Calculated properties

crystal  space group  case  method  remark  result  experiment
AgCo₂Ni  I4/mmm  -  EAM (force field)  -  C44 65.10 GPa; ν (Hill average) 0.371  -
Sc2InN3  P-3m1  +1% uniaxial strain along [0001]  r²SCAN  without LO-TO splitting  highest Γ-point phonon frequency 629 cm⁻¹  -
InGa2Al2As5  I-4m2  +3% biaxial strain in the (001) plane  PBE+D3(BJ)  -  volume 24.6 Å^3/atom  -
cubic SrRuO3  Pm-3m  at 2.5 GPa  GGA-PBEsol  -  N(E) within ~0.2 eV of EF 0.608 states/eV per atom; electron spin polarization in an energy window around EF 9.48 %; largest atomic spin magnetic moment 0.905 μ_B  SrRuO3 (perovskite, Pnma) at ambient pressure: ordered moment = 1.4 μB (for Ru, neutron diffraction)
Ge7C  P3m1  -  PET-OMAD-S (machine-learned potential)  -  wavenumber of the lowest-lying optical phonon at the Brillouin zone centre (negative if imaginary) 47.31 cm⁻¹  -
C₇Si₆Sn  I4̄m2  +2% biaxial strain in the (001) plane  GGA-PBE  -  direction-averaged hole mass mh (harmonic mean) 0.600 m0; E_strained − E_unstrained 10.33 meV per atom; half-trace of the in-plane stress tensor (compression negative) 7.239 GPa  -
orthorhombic PRuZr  -  +0.5% uniaxial strain along [001]  GGA-PBEsol  -  N(E) within ~0.4 eV of EF 0.555 states/eV per atom; E_strained − E_unstrained 0.371 meV per atom; axial stress under uniaxial loading (tensile positive) 1.445 GPa  -
Mg6Zn2Te7Se  Imm2  -2.25% biaxial strain in the (001) plane, other dimensions held  HSE06@PBE  -  calculated bandgap energy 0.99 eV  -
BrCu  -  2D form, on the lattice of CuI  GGA-PBEsol  -  VBM depth below vacuum 5.25 eV  -
HfN  P63/mmc  -0.5% biaxial strain in the (0001) plane  GGA-PBEsol  doubtful  Fermi velocity averaged over the Fermi surface 4.955 10⁵ m/s  -
HfSnTe4  P-4m2  -  GGA-PBE  -  N(E) within ~0.2 eV of EF 0.504 states/eV per atom  -
SSeW  -  2D form  revPBE  doubtful  VBM depth below vacuum 4.97 eV  -
bct Sn  I4/mmm  -2.4% biaxial strain in the (110) plane  GFN1-xTB (tight binding)  doubtful: it relaxed to a cell whose proportions differ from the given one's by over 8%  volume 19.8 Å^3/atom  unstrained Sn (I4/mmm): volume = 29.51 Å³/atom (diffraction)
CuKN₂V  P4̄m2  +1% uniaxial strain along [110]  GGA-PBEsol  -  average transverse strain -0.120 %  -
In2GaNAs2  P3m1  -  PET-MAD-S 1.6 (machine-learned potential)  -  wavenumber of the lowest-lying optical phonon at the Brillouin zone centre (negative if imaginary) 28.13 cm⁻¹  -
LiS₂Sc  R3̄m  -3% biaxial strain in the (0001) plane  r²SCAN  -  volume 17.1 Å^3/atom  -